GFN1-xTB (tight binding) run on TaSi3Ge4 (space group P-43m) finished: cell volume per atom = 23 Å3/atom
r2SCAN run on face-centered tetragonal In (remark: doubtful) finished: cell volume per atom = 27 Å3/atom [experimental value: volume 26.14 Å³/atom (diffraction)]
r2SCAN run on ordered Co2Ge0.5Si0.5 (space group P-6m2) finished: cell volume per atom = 11 Å3/atom
GFN1-xTB (tight binding) run on WC-type VN (space group P-6m2), +2% uniaxial strain along [1-100] finished: cell volume per atom = 8 Å3/atom [experimental value: unstrained VN (Fm-3m): volume 8.77 Å³/atom (diffraction)]
r2SCAN run on Ta2Nb4C3 (space group C2/m), C2/m order with 39% unlike pairs finished: cell volume per atom = 14 Å3/atom
PBEsol run on In2Sb2AlP5 (space group Cm) finished: cell volume per atom = 25 Å3/atom
CHGNet 0.3.0 (machine-learned potential) run on ZrTi2O6 (space group C2), -1.5% biaxial strain in the (100) plane finished: cell volume per atom = 21 Å3/atom
r2SCAN+D3(BJ) run on ScSbSeTe2 (space group P21/m), -4.5% biaxial strain in the (001) plane finished: cell volume per atom = 29 Å3/atom
r2SCAN run on calcite-type NiCO3 (remark: not the ground state) finished: cell volume per atom = 9 Å3/atom [experimental value: volume 8.98 Å³/atom (diffraction)]
PBEsol run on CoNiCuAl3 (space group Amm2) finished: cell volume per atom = 12 Å3/atom
LDA run on LiAlC2O6 (space group R-3) finished: cell volume per atom = 8 Å3/atom
PBE run on RuNi2Cu (space group P-6m2) finished: cell volume per atom = 12 Å3/atom